[rev-vdW-DF2] rhombohedral graphite (C), two-dimensional crystal, 3L (remark: doubtful): E_vac − E_F = 4.46 eV [experiment: C (graphene, P63/mmc): work function 4.5 eV (monolayer, UPS)]
[PBEsol] Cs2TiPCl(11-20) (#187), 8.5 Å thick film: E_vac − E_F = 1.97 eV
[PBEsol+SOC] A7 Sb(0001), 14.7 Å thick film (remark: doubtful: the k-mesh, or the interpolation on it, may be too coarse): E_vac − E_F = 4.27 eV [experiment: Sb (rhombohedral, R-3m): work function 4.55 eV]
[PBEsol] RhCuAl2 intermetallic (#123), (110) slab, 4.2 Å thick film: E_vac − E_F = 4.80 eV
[rev-vdW-DF2] Na3Bi (Fm-3m), (110) surface, 8.1 Å film: E_vac − E_F = 3.72 eV
[r²SCAN] HfTiGe2Si2(110) (#22), 8.7 Å thick film: E_vac − E_F = 4.00 eV
[PBE] AgAl intermetallic (#166), (11-20) slab, 10.2 Å thick film: E_vac − E_F = 4.26 eV
[PBEsol] delta′-NbN(10-10), 5.1 Å thick film: E_vac − E_F = 3.60 eV [experiment: NbN (phase not stated): work function 3.92 eV]